Calculated properties

[HSE06] K2GeF6 (Fm-3m), (110) surface, 11.6 Å film: computed minimum direct band gap = 8.517 eV
[HSE12s+SOC] CaHgBr2 (R-3m), (11-20) surface, 18.7 Å film (remark: doubtful: the result may owe much to the strain of another method's geometry): computed minimum direct band gap = 1.771 eV
[HSE06] AgAsO3 (R-3): computed minimum direct band gap = 2.048 eV
[HSE06+D3(BJ)] Sb4SeTe5 (P2/m), two-dimensional (2D) nanosheet, 1-layer: computed minimum direct band gap = 1.193 eV
[HSEsol] Al2InScN4 (P3m1), (11-20) slab, 8.3 Å thin film: computed minimum direct band gap = 2.507 eV
[HSE06] Ni3Fr2Te4 (Fmmm): computed minimum direct band gap = 1.876 eV, hole effective mass (harmonic mean over directions) = 0.604 m0
[HSE06] ZnSrBaP2 (Cmc2_1), (100) slab, 6.4 Å thin film: computed minimum direct band gap = 1.721 eV
[HISS] Ag2SiSeTe2 (Cmc2_1): computed minimum direct band gap = 1.847 eV, hole effective mass (harmonic mean over directions) = 0.640 m0
[r2SCAN-L] CsClF6 (R-3): computed minimum direct band gap = 3.413 eV
[HSE06] NiThSi (I4_1md), (110) slab, 4.3 Å thin film: computed minimum direct band gap = 0.208 eV
[TASK] MgCs2I4 (I4/mmm): computed minimum direct band gap = 5.036 eV
[rev-vdW-DF2] SbSe2 (C2/m): computed minimum direct band gap = 0.560 eV
[mBEEF] Ga6P5Sb (Cm), (010) slab, 5.9 Å thin film: computed minimum direct band gap = 0.203 eV
[PBEsol] VCa3N3 (Cmcm), (001) slab, 10.0 Å thin film: computed minimum direct band gap = 0.549 eV
[WC] Sc2S3 (C2/c), (010) slab, 10.8 Å thin film: computed minimum direct band gap = 1.623 eV; vs experiment: bulk Sc2S3 (Fddd): band gap = 2.53 eV (powder, diffuse reflection spectroscopy)
[PBEsol] AgLaBaS3 (P2_1/m), (010) slab, 6.4 Å thin film: computed minimum direct band gap = 1.387 eV
[HSE06] SrBaCl4 (R-3m), (11-20) slab, 10.0 Å thin film: computed minimum direct band gap = 5.931 eV
[r²SCAN] HfBa2S2Se2 (I4/mmm), (100) slab, 7.4 Å thin film: computed minimum direct band gap = 1.342 eV
[AM05] CuNaBrI (P3m1), (11-20) slab, 8.7 Å thin film: computed minimum direct band gap = 2.390 eV
[LDA] Ga4BP4Sb (R3m), (11-20) slab, 3.8 Å thin film: computed minimum direct band gap = 1.346 eV
[HISS] Mg2V2O7 (C2/m), (110) surface, 5.0 Å film: computed minimum direct band gap = 5.326 eV
[HSE06] SnCdPbTe3 (Imm2), (010) slab, 6.3 Å thin film: computed minimum direct band gap = 0.789 eV
[HSE06] MgHg4Se5 (I-4m2), (100) surface, 6.5 Å film: computed minimum direct band gap = 1.437 eV
[mTASK] Ba2SH2 (P-3m1): computed minimum direct band gap = 5.278 eV
[SG4] SrLi2Se2 (P-3m1), (11-20) slab, 12.9 Å thin film: computed minimum direct band gap = 2.805 eV
[HSEsol] Ga5N2PAs2 (R3m), (11-20) slab, 3.6 Å thin film: computed minimum direct band gap = 2.836 eV
[r²SCAN] Ta2Sr2O7 (C2/m): computed minimum direct band gap = 5.237 eV; vs experiment: Ta2Sr2O7 (Cmcm): band gap = 4.55 eV (powder)
[HISS] SrCO3 (Ama2): computed minimum direct band gap = 7.769 eV
[HSE06] PtSe (P4_2/m), (101) slab, 9.6 Å thin film: computed minimum direct band gap = 1.063 eV
[vdW-DF3-opt1] HgCaSrP2 (Cmc2_1): computed minimum direct band gap = 0.457 eV
[HSE06] CdTe (Pnma), (100) slab, 14.1 Å thin film: computed minimum direct band gap = 1.420 eV; vs experiment: bulk CdTe (F-43m): band gap = 1.5 eV (bulk)
[HSE06] BaCF (C2/m): computed minimum direct band gap = 4.805 eV